Simulation summary

hafnium silicide HfSi (space group Cmmm, no. 65), on the lattice of TiSi by GGA-PBEsol => speed of sound (shear waves, polycrystal) 2.931 km s⁻¹, Debye temperature Θ_D from the average sound velocity 404.7 K
Cs4BiTaCl12 (space group R-3m), -1% biaxial strain in the (0001) plane by PW91 => hole conductivity effective mass (directional harmonic mean) 3.185 m_e
gold antimonide AuSb2 (space group Fm-3m, no. 225) by AM05+SOC => DOS near E_F (about ±0.2 eV) 0.330 states/eV per atom, average v_F 10.74 10⁵ m/s
RhNiAl2 (space group P4/mmm) by RPBE => heat of formation -0.82 eV/atom
Zr5C2N3 (space group R-3m, no. 166), -2.25% biaxial strain in the (0001) plane by PET-MAD-S 1.6 (machine-learned potential) => E_strain 17.95 meV per atom, avg. in-plane stress (+ = tension) -10.49 GPa
nantokite (CuCl) by PET-OMat-S (machine-learned potential) => bulk elastic modulus 52 GPa [lab value: bulk modulus 39.8 GPa (from measured elastic constants)]
manganese palladium antimonide MnPd2Sb (space group P4/mmm, no. 123), P4/mmm order with 33% unlike pairs by GGA-PBE => density 9.428 g cm⁻³, mean distance to the closest neighbouring atom 2.794 Å
TlAlSSe (space group R3m), +2.25% biaxial strain in the (0001) plane by GGA-PBEsol => lowest optical phonon frequency at Γ (imaginary shown as negative) 45.70 1/cm
GaInBN3 (space group P3m1, no. 156) by GGA-PBE (remark: doubtful: it includes the strain energy of another functional's geometry) => heat of formation 0.03 eV/atom
Cr-Fe-Co-Ni compound CrFeCoNi (space group Pmm2, no. 25) by MEAM (force field) => cell volume per atom 11.4 Å3/atom
W2SeTe3, sheet, +1.5% biaxial strain in its plane by GGA-PBEsol => mean distance to the closest neighbouring atom 2.687 Å, z_max − z_min of the atomic positions 4.128 Å, shortest bond length from Te to its first coordination sphere 2.694 Å, largest Te–ligand distance in the first coordination shell 2.799 Å
FeCo2 (space group P-6m2), at 4 GPa by GGA-PBEsol (remark: doubtful) => a-axis length 2.431 Å, unit-cell edge length c 11.64 Å, density 9.686 g cm⁻³, mean distance to the closest neighbouring atom 2.386 Å, shortest bond length from Co to its first coordination sphere 2.373 Å, largest Co–ligand distance in the first coordination shell 2.431 Å
InGa3SeS3 (space group P3m1, no. 156) by PBE+D3(BJ) => a-axis length 3.703 Å, unit-cell edge length c 15.79 Å, density 4.419 g cm⁻³, mean distance to the closest neighbouring atom 2.426 Å, shortest bond length from In to its first coordination sphere 2.497 Å, largest In–ligand distance in the first coordination shell 2.619 Å
gallium aluminum nitride GaAlN2 (space group R3m, no. 160), +3% biaxial strain in the (11-20) plane by PET-MAD-S 1.6 (machine-learned potential) => E_strain 26.41 meV per atom, avg. in-plane stress (+ = tension) 12.48 GPa
B2 RhAl (space group Pm-3m, no. 221), at 12 GPa by GGA-PBE => cell volume per atom 12.9 Å3/atom
Ge3Bi2Se3Te3 (space group C2/m) by SevenNet-l3i5 (machine-learned potential) (remark: without LO-TO splitting) => highest optical phonon frequency at Γ 139 1/cm
perovskite CdSnO3 by GGA-PBEsol => cell volume per atom 12.1 Å3/atom
NaInSTe (space group Pmm2, no. 25) by LDA (remark: doubtful) => DOS near E_F (about ±0.4 eV) 0.389 states/eV per atom
Mg-Al compound Mg3Al4 (space group C2/m, no. 12) by rev-vdW-DF2 => total DOS at the Fermi energy 0.385 states/eV per atom
Sb (space group Pm-3m, no. 221) by vdW-DF-cx (remark: doubtful) => DOS near E_F (about ±0.2 eV) 0.495 states/eV per atom
Cs2LiAsI6 (space group P4/mmm, no. 123), +3% biaxial strain in the (001) plane by r²SCAN => DOS near E_F (about ±0.2 eV) 0.403 states/eV per atom
Mo-Ni-Al compound MoNi15Al4 (space group P4/mmm, no. 123) by GGA-PBE => maximum atom-resolved spin moment 0.260 μ_B
lanthanum yttrium oxide La4Y2O9 (space group C2/m, no. 12), -0.75% biaxial strain in the (100) plane by GGA-PBEsol => hole conductivity effective mass (directional harmonic mean) 1.607 m_e, E_strain 0.959 meV per atom, avg. in-plane stress (+ = tension) -1.346 GPa
Ta3VO10 (space group Pm), on the lattice of Ta3NbO10 by GGA-PBE => mean distance to the closest neighbouring atom 1.874 Å, ⟨d⟩ from the V site to its 6 NNs 1.977 Å
silver vanadium oxide AgVO2 (space group P41212, no. 92) by PBE+U => magnetization M 0.50 μ_B/atom
barium chromium gallium oxide Ba2CrGaO5 (space group Imma, no. 74) by PBE+U => cell volume per atom 14.9 Å3/atom
Ti2N2O (space group Cmc21, no. 36), -3% uniaxial strain along [001], other dimensions held by SevenNet-0 (machine-learned potential) => E_strain 2.831 meV per atom, uniaxial normal stress (compression negative) -1.703 GPa
vanadium molybdenum phosphide VMoP2 (space group P3m1, no. 156) by r²SCAN (remark: doubtful) => heat of formation -0.77 eV/atom
LiNbO3-type ZnGeO3, +2% biaxial strain in the (0001) plane by GGA-PBEsol => perpendicular strain ε_⊥ along the (0001) normal -1.478 %
TaWN2 (space group P3m1), +1.6% biaxial strain in the (0001) plane, other dimensions held by GGA-PBE => calculated bandgap 0.00 eV
Bi2Se2Te, sheet, +1.6% biaxial strain in its plane by GGA-PBEsol => lowest optical phonon frequency at Γ (imaginary shown as negative) 41.21 1/cm
magnesium mercury zinc sulfide MgHg3Zn2S6 (space group P3m1, no. 156), -2.25% uniaxial strain along [0001], other dimensions held by HSE06@PBE => calculated bandgap 1.31 eV